First-principles data

Task: estimate the r2SCAN result for IrTe2 [C2/m].
Answer: V/N 24.3 Å³/atom
In experiments on IrTe2 (C2), the volume is 23.77 Å³/atom (100 K, diffraction).

Q: What does r2SCAN give for ordered In0.25Ga0.75N [P6_3mc]?
A: The V/N is 12.3 Å³/atom.

Task: estimate the r2SCAN result for rock salt TlI.
Answer: V/N 43.8 Å³/atom
When TlI (Pm-3m) is measured, the volume is 36.99 Å³/atom (diffraction).

Q: What does r2SCAN+D3 give for BaLaBrF4 [R3m]?
A: The V/N is 19.1 Å³/atom.

Q: What does r2SCAN give for CaPtH4 [C2/c]?
A: The V/N is 10.7 Å³/atom.

Q: What does r2SCAN give for thortveitite-type Cd2As2O7?
A: The V/N is 13.8 Å³/atom.
Measurements on it find a volume of 13.55 Å³/atom (293 K, diffraction).

Task: estimate the r2SCAN result for Ir3Be2 [I4/mmm].
Answer: V/N 11.8 Å³/atom

Q: What does r2SCAN give for MgSO4 [R-3c]?
A: The V/N is 12.0 Å³/atom.
As measured, MgSO4 (Pnma) has a volume of 11.35 Å³/atom (293 K, diffraction).

Q: What does r2SCAN give for LuRhIn [Pnma]?
A: The V/N is 20.3 Å³/atom.
Experimentally, it has a volume of 20.16 Å³/atom (diffraction).

Task: estimate the r2SCAN result for FeCoGeAs [P2_1/c].
Answer: V/N 13.4 Å³/atom

Q: What does PBE give for LaIr2B2 [Fddd]?
A: The V/N is 15.5 Å³/atom.

Q: What does r2SCAN+rVV10 give for Tl3BiTeS2 [P2_12_12_1]?
A: The V/N is 30.3 Å³/atom.